Calculated properties

We ran DFT (LDA) on Co<sub>4</sub>InTl intermetallic (space group P-6m2) (P = 6 GPa) and found that its a-axis length is 4.231 Å, its unit cell dimension c is 4.979 Å, its ρ<sub>calc</sub> is 11.94 g/cc, its mean NN distance is 2.441 Å, its shortest Co–neighbor distance in the first coordination shell is 2.436 Å and its distance from Co to its farthest first-shell neighbor is 2.754 Å.
When SiSn (space group Cm) (+1% biaxial strain in the (100) plane) is calculated with DFT-PBEsol, the mean density of states in a window of roughly ±0.2 eV centred on E<sub>F</sub> is 0.064 states/eV per atom, the E<sub>strain</sub> is 2.060 meV/atom and the avg. in-plane stress (+ = tension) is 1.261 GPa.
We ran DFT (r2SCAN) on lead calcium tin oxide (PbCaSn<sub>2</sub>O<sub>6</sub>) (space group P4/mmm) and found that its mean atomic volume is 13.2 Å3/atom.
We ran DFT-PBE on Sr<sub>2</sub>MgB<sub>2</sub>O<sub>6</sub> (space group C2/m) (biaxial ε<sub>∥</sub> = -1.5%, (010) plane) and found that its calculated smallest valence-to-conduction band gap at the same k-point is 4.737 eV. Experimentally, unstrained Sr2MgB2O6 (C2/m) has an optical gap of 7.21 eV (single crystal, UV cut-off edge in transmission).